Calculated properties

When FeNiI4 in No. 12 is calculated with rev-vdW-DF2, the V/N is 29.8 Å³ per atom.
We ran DFT-r2SCAN on AlB2-type ThAl2 and found that its formation enthalpy is -0.51 eV atom⁻¹. Experiment gives it a formation enthalpy of -140 kJ/mol (298 K, direct synthesis calorimetry).
When a sheet of PbGeAs2 is calculated with rSCAN (remark: doubtful), the electron affinity χ is 3.91 eV.
We ran r2SCAN+rVV10 on VReSe4 in No. 187 and found that its total magnetic moment per atom is 0.26 Bohr magnetons per atom.
We ran DFT-PBE on cubic perovskite caesium cadmium fluoride and found that its V/N is 18.9 Å³ per atom.
We ran RPBE on W2MoSi6 in No. 21 (biaxial ε_∥ = +1%, (001) plane) and found that its energy difference ΔE with respect to the unstrained lattice is 3.286 meV/atom and its mean in-plane stress σ_∥ (positive = tensile) is 3.811 GPa.
When copper dioxide in No. 63 (10 GPa) is calculated with r2SCAN+D3(BJ), the cell parameter a is 2.840 Å, the b is 9.283 Å, the lattice parameter c is 3.894 Å, the mass per unit volume is 6.182 g/cm³, the avg. NN distance r_NN is 1.899 Å and the minimum first-shell distance around Cu is 1.890 Å.
When ordered CdMnSe0.5Te1.5 in No. 156 is calculated with DFT-r2SCAN, the total magnetic moment per atom is 1.25 Bohr magnetons per atom.